How well do first-principles methods describe LiFe(PO4)(OH) (P-1)?

Highest zone-center phonon (calculated without LO-TO splitting)
- expt.: 3270 cm⁻¹ (powder, FTIR absorption in a KBr pellet)
- calculated, r2SCAN+U: 3471 cm⁻¹

Volume
- expt.: 9.71 Å³/atom (293 K, diffraction)
- calculated, r2SCAN+rVV10: 9.58 Å³/atom
- calculated, r2SCAN+U: 9.74 Å³/atom
- calculated, r2SCAN: 9.71 Å³/atom

Density
- expt.: 3.3 g/cm³ (tavorite)
- expt.: 3.288 g/cm³ (tavorite)
- expt.: 3.29 g/cm³ (tavorite, measured specific gravity)
- expt.: 3.33 g/cm³ (tavorite, calculated from X-ray cell)
- calculated, r2SCAN+rVV10: 3.36 g/cm³
- calculated, r2SCAN+U: 3.31 g/cm³
- calculated, r2SCAN: 3.32 g/cm³